Computed values

zinc-blende gallium monoarsenide (F-43m, no. 216), +4.5% axial strain in the [110] direction
functional: MACE-MPA-0 (machine-learned potential)
volume: 24.1 Å³/atom
experimental value: unstrained GaAs (F-43m): volume = 22.59 Å³/atom (diffraction)

Ga3Al2N2As3 (R3m, no. 160), -1.5% axial strain in the [0001] direction
functional: PBE
volume: 18.2 Å³/atom

LuGaO3 (P63/mmc)
functional: SevenNet-l3i5 (machine-learned potential)
volume: 12.1 Å³/atom

Al4HfZrC5 (R3m), +1.5% biaxial strain in the (0001) plane
functional: r2SCAN
volume: 12.2 Å³/atom

MnPtAgSn (F-43m)
functional: PBEsol
volume: 16.6 Å³/atom

Ho3Mn2Si3 (Cmcm, no. 63)
functional: PBE
volume: 18.9 Å³/atom

Ga2Al3As4Sb (R3m, no. 160), under biaxial strain of +3.6% in the (10-10) plane
functional: PBE
volume: 26.2 Å³/atom

TaNi3Cu3Ga (Pmmm, no. 47), -2.4% axial strain in the [100] direction
functional: PBEsol
volume: 12.0 Å³/atom

BiSbSeTe2 (Cm, no. 8), under biaxial strain of -2% in the (001) plane
functional: PET-MAD-S 1.6+D3(BJ) (machine-learned potential)
volume: 31.2 Å³/atom

ordered Sn0.5Si0.5O2 (Cmmm, no. 65), under biaxial strain of +2.4% in the (010) plane
functional: revTPSS
volume: 10.5 Å³/atom

MnFe6Pt2Pd (P4mm, no. 99)
functional: PET-OMat-S (machine-learned potential)
volume: 13.0 Å³/atom

Al4PAs2Sb (Cm, no. 8)
functional: PBE+D3(BJ)
volume: 23.6 Å³/atom